Crystal & Space group & Theory & Volume [Å³ per atom] & measured \\
\hline
Sn2SbTe & R-3m & r²SCAN+rVV10 & 29.7 & - \\
Ho$_2$(C$_2$O$_4$)(HPO$_3$)$_2$·4H$_2$O & P$\bar{1}$, triclinic & r²SCAN & 10.2 & volume = 10.48 Å³/atom (296 K, diffraction) \\
La$_2$PdPt$_3$As$_4$ & P$\bar{4}$m2, tetragonal & r²SCAN & 19.8 & - \\
Ba$_2$EuO$_4$ & I4/mmm, tetragonal & r²SCAN & 18.4 & - \\
Pb2Pt3O8 & C2/m & r²SCAN+rVV10 & 14.4 & - \\
YSc$_5$Al$_4$ & P4/mmm, tetragonal & r²SCAN & 21.2 & - \\
Y$_2$Ni$_3$AuGe$_4$ & P$\bar{4}$m2, tetragonal & r²SCAN & 16.6 & - \\
Cs$_3$NbCl$_8$ & P6$_3$mc, hexagonal & r²SCAN+rVV10 & 32.4 & - \\
CrNi$_7$ & Fm$\bar{3}$m, cubic & r²SCAN & 10.8 & - \\
VPd$_3$ & P6$_3$/mmc, hexagonal & r²SCAN & 14.5 & VPd3 (I4/mmm): volume = 14.34 Å³/atom (diffraction) \\
Cs$_2$BeTe$_2$ & Ibam, orthorhombic & r²SCAN+rVV10 & 39.1 & - \\
Zr$_2$ZnAl$_3$ & R$\bar{3}$m, rhombohedral & r²SCAN & 17.3 & - \\
RbAgZrSeS$_2$ & P2$_1$/m, monoclinic & r²SCAN+rVV10 & 24.9 & - \\
MgAu$_4$Ga & Cmmm, orthorhombic & r²SCAN & 17.1 & - \\
CeAsO$_3$ & P2$_1$/c, monoclinic & r²SCAN+U & 14.4 & - \\
Rb$_2$TlInCl$_6$ & P2$_1$/c, monoclinic & r²SCAN+rVV10 & 31.0 & - \\
TaFeCo$_2$ & P4/mmm, tetragonal & r²SCAN & 12.2 & - \\
ScMg$_3$Au$_{12}$ & P4/mmm, tetragonal & r²SCAN & 17.6 & - \\
MgGa$_3$Al$_2$ & Cmmm, orthorhombic & r²SCAN & 17.2 & - \\
Sr$_2$CaLaO$_4$ & P2/m, monoclinic & r²SCAN & 16.3 & - \\
PbZnInCl$_5$ & C2/c, monoclinic & r²SCAN+rVV10 & 30.0 & - \\
YFeGa$_5$ & P4/mmm, tetragonal & r²SCAN & 17.4 & - \\
BaScO$_3$ & Pm$\bar{3}$m, cubic & r²SCAN & 14.6 & - \\
Cs2UAs2O9 & Pmmn & r²SCAN & 19.4 & volume = 19.07 Å³/atom (293 K, diffraction) \\
MoNi4Rh & C2/m & r²SCAN & 11.8 & - \\
MgZrGa & I4/mmm, tetragonal & r²SCAN & 19.5 & - \\
RbHgI & P4/nmm, tetragonal & r²SCAN+rVV10 & 40.6 & - \\
Pt$_{11}$Al$_5$ & P2/m, monoclinic & r²SCAN & 14.6 & - \\
K4Pa3ZrTe8 & R-3m & r²SCAN+rVV10 & 34.3 & - \\
SrRh$_3$Ge$_2$ & P6/mmm, hexagonal & r²SCAN & 17.6 & - \\
Rb$_3$PmEr$_2$S$_6$ & C2/m, monoclinic & r²SCAN+rVV10 & 27.1 & - \\
HfNiC & P$\bar{6}$2m, hexagonal & r²SCAN & 11.1 & - \\